First-principles data

Compound; Symmetry; System; Theory; Remark; Result; lab value
CsBF4; Pnma; -; SCAN+rVV10; doubtful: it includes the strain energy of another functional's geometry; E_form -3.28 eV atom⁻¹; formation enthalpy -1888 kJ/mol (298.15 K, National Bureau of Standards critical evaluation of thermochemical measurements)
ScNaNbVO7; P1; -; PBEsol; -; calculated band gap 3.13 eV; -
Au2CuIn2Sn; P-4m2; Al_In center (4-fold site), 1 in every 8 substituted; PBEsol; -; substitutional energy -0.39 eV; -
Co7Ga3; C2/m; -; PBEsol+DMFT; -; "largest screened d-shell local moment in the paramagnetic phase 1.680 μB; max. d-shell μ_inst 1.905 μB; quasiparticle mass renormalisation 5.232"; -
Au2InSn; -; (11-20)-oriented film, ~8 Å thick, indexed on the ordered crystal's axes, outermost In replaced by Ag; HSE03; -; N(E) within ~0.2 eV of E_F 0.328 states/eV per atom; -
3R-CuInO2; -; Ca_In center, 1 in every 7 substituted; r2SCAN; -; substitutional energy -2.47 eV; -
Ba2SrAg6; P6/mmm; -; SCAN; -; N(E) within ~0.4 eV of E_F 0.386 states/eV per atom; -
Os5Ru4As6; R3; -; PBEsol; -; "N(E) within ~0.4 eV of E_F 0.715 states/eV per atom; ΔE_mix vs. P-3m1 Ru3As2 and P-3m1 Os3As2 0.923 meV/atom"; -
Ba2ScIrO6; Fm-3m; C_O center, 1 in every 18 substituted; PBEsol; -; substitutional energy 5.22 eV; -
CrRu5Al4; P4/mmm; (110) surface, 4.2 Å film; r2SCAN; doubtful; "mean NN distance 2.526 Å; film thickness (nucleus to nucleus) 2.391 Å; minimum distance between any two atoms 2.515 Å"; -
Nb5Pt4Cu; P4/mmm; (110) slab, t_film = 5.9 Å; HSE06; doubtful; N(E) within ~0.2 eV of E_F 0.689 states/eV per atom; -
Ca2NBr; R-3m; (11-20) slab, t_film = 5.5 Å; HSE06@PBE; -; ionization potential 3.53 eV; -